| crystal | symmetry | case | functional | remark | result | experiment |
|---|---|---|---|---|---|---|
| TiSi3O8 | Immm | - | vdW-DF2 | - | CBM effective mass 1.65 m0 | - |
| hexagonal CsLuS₂ | P6₃/mmc | (112̄0) face, 9.9 Å thin film | LDA | - | calculated min. direct gap 1.946 eV | - |
| tetragonal Zr₂GeSiO₈ | I4̄ | - | PBE | - | ρ 5.460 g/cm3; ⟨d_NN⟩ 1.800 Å; a 4.842 Å; average nearest-neighbor distance around Zr (CN = 8) 2.226 Å | - |
| cubic NbO | Pm3̄m | neutral O vacancy (V_O), supercell size: 24 atoms, chemical potential limit: O-rich | SevenNet-0 (machine-learned potential) | - | defect formation energy 6.01 eV | - |
| Al₈Te₄SeS₃ | - | atomically thin sheet | HSE06@PBE | doubtful | electron affinity χ 3.52 eV | - |
| orthorhombic ordered Si₀.₅Ge₀.₅ | Pmma | (100) face, H-capped slab of thickness 7.9 Å | PBE | - | E_surf with the bulk solid and H₂ molecules as reference states 0.230 J m⁻² | - |
| rhombohedral GeS | R3m | atomically thin sheet, 1-layer-thick film | LDA | doubtful | electron affinity χ 4.26 eV | GeS (Pnma): electron affinity 4.11 eV (photoemission ionisation energy minus band gap) |
| monoclinic VRuO₄ | P2₁/c | (010) face, 4.7 Å thin film | PBE | doubtful: it includes the strain energy of another functional's geometry | surface energy 0.84 J m⁻² | - |
| orthorhombic ZnGeN₂ | - | (010) face, 6.5 Å thin film | PET-MAD-S 1.6+D3(BJ) (machine-learned potential) | - | surface energy 2.06 J m⁻² | - |
| NbTaV2O8 | Pm | - | r2SCAN | doubtful: it includes the strain energy of another functional's geometry | ΔH_mix relative to NbV₃O₈ (P2/m) and NbTa₃O₈ (P2/m) -98.45 meV/atom | - |
| trigonal ordered Ta₀.₅Nb₀.₅C | P3 | neutral Ta vacancy (V_Ta) (site 2 of 3), 36-atom supercell, elemental reference states | PBEsol | - | defect formation energy 7.02 eV | - |
| cotunnite (PbCl₂) | - | (010) face, 9.0 Å thin film | HSE06@PBE | - | valence band maximum below the vacuum level 7.82 eV | - |
| orthorhombic CsCuCl₂Br | Cmcm | (100) face, 7.2 Å thin film | PBE | doubtful: it includes the strain energy of another functional's geometry | surface energy 0.17 J m⁻² | - |
| tetragonal Mg₂SnSiN₄ | I4̄ | (100) face, 9.5 Å thin film | WC | doubtful: the gap is so narrow that the bands may be crossed or inverted | calculated E_gap 0.03 eV | - |
| AlB3N4 | P-43m | - | PBE+D3(BJ) | - | ΔH_mix relative to BN (F4̄3m) and AlN (F4̄3m) 291.6 meV/atom | - |
| monoclinic Hf₂Zr₄C₃N₃ | C2/m | (100) face, 14.7 Å thin film | PBE | - | work function Φ 3.19 eV | - |